DFT results

[r2SCAN meta-GGA] PbF2 in Fm-3m: calculated band gap Eg = 4.93 eV; vs experimental value: band gap = 5.0 eV (CaF2 type, approximate)
[HSE06 hybrid DFT] Ba3Lu4O9 in R32, (0001)-plane biaxial strain: -2%: calculated band gap Eg = 4.79 eV; vs experimental value: unstrained Ba3Lu4O9 (R3): band gap = 5.64 eV (powder, diffuse reflectance)
[HSE06 hybrid DFT] NaInGa2S4 in I4/m: atomic volume = 24.1 Å³/atom
[r2SCAN meta-GGA] Sr2ScTaO6 in P4/mmm: enthalpy of formation = -3.49 eV/atom
[r2SCAN meta-GGA] AgInTe2 in I-42d, +0.75% strain applied along the [110] axis (remark: without LO-TO splitting): highest phonon wavenumber at q = 0 (without LO–TO splitting) = 163 cm-1; vs experimental value: unstrained AgInTe2 (I-42d): highest zone-centre phonon = 168 cm⁻¹ (far-infrared reflectivity)
[SCAN+rVV10] ordered Hf0.5Zr0.5PtSe2Te2 in Cm: enthalpy of formation = -0.84 eV/atom
[r2SCAN meta-GGA] La6Sb3Se2S in C2/m, -3% strain applied along the [010] axis: longest La bond length in the first coordination shell = 3.230 Å, average Poisson strain = 0.309 %
[r2SCAN meta-GGA] ordered Mg0.6Zn0.2Cd0.2 in Imm2: longest Mg bond length in the first coordination shell = 3.368 Å